Calculated properties

rhombohedral Sr$_{4}$P$_{2}$BrI (R$\bar{3}$m)
functional: DFT (PBEsol)
B$_{0}$: 32 GPa

LiIrS2 (P-3m1)
functional: TASK
remark: doubtful
average electron effective mass: 0.62 m₀

AlNbO4 (F-43m)
functional: DFT (PBEsol)
calculated band gap: 4.96 eV

orthorhombic Ru$_{5}$Pt$_{3}$ (Amm2)
functional: r²SCAN+SOC
calculated band gap: 0.00 eV

tetragonal Sc$_{4}$IrZn$_{3}$ (P4/mmm)
functional: PET-OMat-S (machine-learned potential)
frequency of the lowest Γ-point optical mode (negative values denote imaginary frequencies): 54.74 1/cm

hexagonal NaO (P6$_{3}$/mmc)
functional: vdW-DF3-opt1
V/N: 12.3 Å³/atom
measured: NaO (P-62m): volume = 12.48 Å³/atom (diffraction)

Mg3Mn2HgS6 (P3m1)
functional: DFT (PBEsol)
remark: not the ground state
elastic stiffness c33: 82.77 GPa
elastic stiffness c44: 14.60 GPa
largest local magnetic moment (spin contribution): 4.250 Bohr magnetons
Poisson's ratio ν$_{H}$ in the Hill approximation: 0.380
longitudinal wave velocity of the polycrystalline aggregate: 4.814 km s⁻¹
aggregate shear-wave velocity V$_{S}$: 2.119 km s⁻¹

tetragonal MgSnP$_{2}$ (I$\bar{4}$2d)
functional: GLLB-SC
calculated band gap: 2.59 eV

hexagonal ZnAg$_{6}$Al (P$\bar{6}$m2), using the MgAg$_{6}$Al cell parameters
functional: DFT (PBEsol)
phonon-limited basal-plane resistivity at 300 K: 7.987 uOhm cm
phonon-limited resistivity along the c axis at 300 K: 5.523 uOhm cm
EPC constant λ: 0.324
electronic mean free path ℓ at 300 K: 16.27 nm

tetragonal GdIr$_{2}$Ga$_{2}$ (I4/mmm)
functional: DFT (r2SCAN)
DOS near E$_{F}$ (about ±0.2 eV): 0.451 states/eV per atom
electron spin polarization in an energy window around E$_{F}$: -12.55 %
largest local magnetic moment (spin contribution): 7.157 Bohr magnetons

tetragonal Hf$_{3}$TiO$_{8}$ (I$\bar{4}$2m)
functional: PET-OMAD-S (machine-learned potential)
frequency of the lowest Γ-point optical mode (negative values denote imaginary frequencies): 77.21 1/cm

trigonal Zr$_{6}$C (P$\bar{3}$1m)
functional: PET-MAD-S 1.6 (machine-learned potential)
B$_{0}$: 88 GPa

rhombohedral Zn$_{5}$SeTe$_{4}$ (R3m)
functional: r²SCAN+D3(BJ)-ATM
V/N: 27.0 Å³/atom

monoclinic FeCoSn$_{2}$Si$_{2}$ (C2)
functional: PET-OMat-S (machine-learned potential)
remark: doubtful: the cell and its end members may not have kept one structure
energy of mixing ΔE$_{mix}$ (reference states: FeCoSn$_{4}$ and FeCoSi$_{4}$, both in space group I422): 159.8 meV atom⁻¹

monoclinic AlGaSb$_{2}$O$_{8}$ (P2), -0.5% equibiaxial strain in (001)
functional: r²SCAN+rVV10
V/N: 10.1 Å³/atom

tetragonal CGe$_{2}$Si$_{5}$ (I$\bar{4}$2m), +2.25% [110]/[001] shear strain
functional: GFN1-xTB (tight binding)
E$_{strained}$ − E$_{unstrained}$: 2.006 meV atom⁻¹
σ$_{shear}$: 1.493 GPa